DFT results

formula; space group; method; result; experiment
KTlPaCl₆; P-31c, #163; r2SCAN+rVV10; "minimum Pa–Cl interatomic distance 2.65 Å; minimum K–Cl interatomic distance 3.11 Å; minimum Tl–Cl interatomic distance 3.17 Å"; -
MgZnF₄; Pnc2, #30; DFT-r2SCAN; "average volume of magnesium atoms by Bader partitioning 4.5 Å³; average volume of zinc atoms by Bader partitioning 8.6 Å³; average volume of fluorine atoms by Bader partitioning 13.3 Å³"; -
C₁₃H₂₂N₂O₂; P-1, #2; r2SCAN+rVV10; "avg. Bader charge (C) 0.30 e; avg. Bader charge (H) 0.06 e; avg. Bader charge (O) -1.26 e; avg. Bader charge (N) -1.32 e"; -
LaAu₃In₄; P4/mmm, #123; DFT-r2SCAN; "volume-specific absorption cross-section σ_abs/V of a small sphere in H₂O (400–700 nm) 14 μm²/μm³; volume-specific absorption cross-section σ_abs/V of a small sphere in H₂O (700–1350 nm) 5.7 μm²/μm³"; -
K₂IrCl₄F₂; C2/m, #12; DFT-HSE06; computed bandgap energy 1.57 eV; -
Y3PdSi3; C2/m; DFT-r2SCAN; "ε_1 at 633 nm 7.1; ε_2 at 633 nm 14"; -
BaSrNiRh; R3m, #160; r2SCAN+rVV10; "unscreened free-electron (Drude) plasma energy 2.31 eV; minimum unscreened ħω_p over polarizations 1.64 eV; lowest bulk plasmon energy 6.91 eV; total solar absorptance of an opaque surface 51 %; daylight transmission at 10 nm thickness 31 %; width of the energy range where the principal components of Re ε differ in sign 0.00 eV"; -
ScTc₂Be₉; P6₃/mmc, #194; DFT-r2SCAN; "volume-specific absorption cross-section σ_abs/V of a small sphere in H₂O (400–700 nm) 11 μm²/μm³; volume-specific absorption cross-section σ_abs/V of a small sphere in H₂O (700–1350 nm) 3.8 μm²/μm³"; -
CaCu₃Ni₄O₁₂; Im-3, #204; r2SCAN+U; "unscreened free-electron (Drude) plasma energy 2.68 eV; total solar absorptance of an opaque surface 59 %; daylight transmission at 10 nm thickness 52 %; average interband contribution to Im(ε) in the 800–2500 nm range 16"; -
CoAuSe₄; P2/m, #10; DFT-r2SCAN; "avg. Bader charge (Co) 0.58 e; avg. Bader charge (Au) 0.16 e; avg. Bader charge (Se) -0.18 e"; -
AmBrF; P4/nmm, #129; r2SCAN shifted to the HSE06 gap; "zero-frequency electronic refractive index 2.06; electronic contribution to the dielectric constant 4.25; RI at 589 nm 2.16; optical birefringence (λ → ∞) 0.069; double refraction for 589 nm light 0.095; direct absorption edge (α = 1 μm⁻¹) 2.71 eV"; -
NiIr₃; C2/m, #12; DFT-r2SCAN; "avg. Bader charge (Ni) 0.35 e; avg. Bader charge (Ir) -0.12 e"; -
Rb₂Cr₂O(AsO₄)₂; Pnma, #62; r2SCAN+U; "n(Rb 4p) per atom summed over filled states 6.0; barycentre of the filled part of the Rb 4p band referenced to the valence band edge E_v -9.64 eV; n(Cr 3d) per atom summed over filled states 4.1; barycentre of the filled part of the Cr 3d band referenced to the valence band edge E_v -2.46 eV; n(As 4s) per atom summed over filled states 0.5; barycentre of the filled part of the As 4s band referenced to the valence band edge E_v -9.63 eV"; -
Y₂MgCo₂; Immm, #71; DFT-r2SCAN; ΔE_f -0.06 eV/atom; -
MoNiPdPt; P4mm, #99; DFT-r2SCAN; "width of the energy range where the principal components of Re ε differ in sign 0.00 eV; average interband contribution to Im(ε) in the 800–2500 nm range 63"; -
ZnIn2S4; P63mc; r2SCAN+rVV10; volume per atom 22.7 A^3/atom; volume = 22.63 Å³/atom (diffraction)